Simulation summary

YCuIn (space group C2/m) was studied in HSEsol, where its calculated electronic band gap equals 0.00 eV. Within LMBJ, pyrite-type platinum pernitride (uniaxial strain ∥ [001]: +1.5%, transverse dimensions constant) is found to have a calculated electronic band gap of 1.62 eV. Within HSEsol, HfSnO4 (space group P2/c) is found to have a calculated electronic band gap of 5.10 eV. Within r2SCAN+rVV10, Sr$_{2}$P (space group R$\bar{3}$m) is found to have a calculated electronic band gap of 0.00 eV. Within PBEsol+DMFT, FeCo$_{4}$ (space group R$\bar{3}$m) is found to have a calculated electronic band gap of 0.00 eV. Within r2SCANh, ordered InAs$_{0.8}$Sb$_{0.2}$ (space group R3m) (+1.5% strain applied along the [11$\bar{2}$0] axis) is found to have a calculated electronic band gap of 0.00 eV. ordered Sr$_{0.5}$Ca$_{0.5}$YAu$_{2}$Zn$_{2}$ (space group C2/m) was studied in DFT (r2SCAN), where its calculated electronic band gap equals 0.00 eV. Within hybrid DFT (HSE06), Ti$_{4}$IrAg (space group P4/mmm) is found to have a calculated electronic band gap of 0.00 eV. Within DFT (r2SCAN), TiO$_{2}$ (titanium dioxide) (space group P2$_{1}$/c) is found to have a calculated electronic band gap of 3.79 eV. Experimentally, TiO2 (phase not stated) has a band gap of 3.3 eV. Within DFT-PBEsol, Ba$_{4}$TeSeH$_{4}$ (space group Cmmm) is found to have a calculated electronic band gap of 1.77 eV. InGa$_{2}$Al$_{3}$As$_{4}$Sb$_{2}$ (space group Cm) (+1.5% strain applied along the [100] axis) was studied in hybrid DFT (HSE06), where its calculated electronic band gap equals 0.77 eV. ordered Ga$_{0.5}$Al$_{0.5}$Sb (space group R3m) (under 1 GPa pressure) was studied in hybrid DFT (HSE06), where its calculated electronic band gap equals 1.06 eV. Within vdW-DF2, Sr$_{2}$AsCl (space group R$\bar{3}$m) (under biaxial strain of +3% in the (0001) plane) is found to have a calculated electronic band gap of 0.97 eV. ordered Sr$_{0.75}$Ca$_{0.25}$F$_{2}$ (space group Pm$\bar{3}$m) was studied in DD-PBE0, where its calculated electronic band gap equals 12.15 eV. Ga3Al2AsBi4 (space group Imm2) was studied in M06-SX, where its calculated electronic band gap equals 0.00 eV. Within evGW0@r2SCAN, PbCdBr2I2 (space group C2/m) (+3.38% shear strain between [010] and [001]) is found to have a calculated electronic band gap of 4.16 eV. Within hybrid DFT (HSE06), MoSi2-type Au$_{2}$Al (under biaxial strain of +1% in the (110) plane) is found to have a calculated electronic band gap of 0.00 eV. Experimentally, unstrained Au2Al (phase not stated) has a band gap of 0 eV (metallic, no gap). Within LDA (VWN), Ir$_{4}$Pt (space group I4/m) is found to have a calculated electronic band gap of 0.00 eV. ordered In$_{0.4}$Ga$_{0.6}$P$_{0.8}$Sb$_{0.2}$ (space group R3m) (under biaxial strain of -0.8% in the (0001) plane) was studied in hybrid DFT (HSE06), where its calculated electronic band gap equals 0.37 eV. ordered In$_{0.75}$Ga$_{0.25}$P$_{0.5}$Sb$_{0.5}$ (space group Cm) (under 1 GPa pressure) was studied in DFT-PBEsol, where its calculated electronic band gap equals 0.00 eV. SrBe$_{2}$N$_{2}$ (space group I4/mcm) (fixed BaBe$_{2}$N$_{2}$ cell) was studied in hybrid DFT (HSE06), where its calculated electronic band gap equals 1.94 eV. Within optB86b-vdW, D019 Fe$_{3}$Ga (under biaxial strain of +1.6% in the (10$\bar{1}$0) plane) is found to have a calculated electronic band gap of 0.00 eV. CsSnBr3 (space group I4/mcm) was studied in DFT (r2SCAN), where its calculated electronic band gap equals 0.81 eV. Within hybrid DFT (HSE06), InGaN2 (space group P3m1) (at 1.5 GPa) is found to have a calculated electronic band gap of 1.51 eV. Experiment gives In0.5Ga0.5N (alloy, wurtzite, P63mc) a band gap of 1.75 eV (film, 295 K, optical absorption). Zn3S2Se (space group R3m) (+4.5% biaxial strain in the (0001) plane) was studied in hybrid DFT (HSE06), where its calculated electronic band gap equals 2.64 eV. rock-salt sodium fluoride (under biaxial strain of -3% in the (111) plane) was studied in HSEsol, where its calculated electronic band gap equals 8.71 eV. In the lab, unstrained NaF (rock-salt, Fm-3m) shows a band gap of 12.0 eV (approximate). Cu$_{2}$ZnSnSeTe$_{3}$ (space group Cm) (under biaxial strain of +1% in the (001) plane) was studied in r2SCAN+SOC, where its calculated electronic band gap equals 0.00 eV. Within HSEsol, ordered Sc$_{0.5}$In$_{0.5}$N (space group I4$_{1}$/amd) is found to have a calculated electronic band gap of 2.38 eV. Within hybrid DFT (HSE06), LuZrPd2Sb2 (space group P-3m1) (on the lattice of LaZrPd2Sb2) is found to have a calculated electronic band gap of 0.00 eV. In2S3 (space group C2/m) (on the lattice of Sc2S3) was studied in EV93, where its calculated electronic band gap equals 1.29 eV. When unstrained In2S3 (I41/amd) is measured, the band gap is 2.12 eV (powder, optical characterisation). Within DFT (r2SCAN), ordered CdSe$_{0.5}$Te$_{0.5}$ (space group Pmmn) is found to have a calculated electronic band gap of 0.00 eV. Pt$_{2}$AgZn (space group Pmmm) was studied in hybrid DFT (HSE06), where its calculated electronic band gap equals 0.00 eV.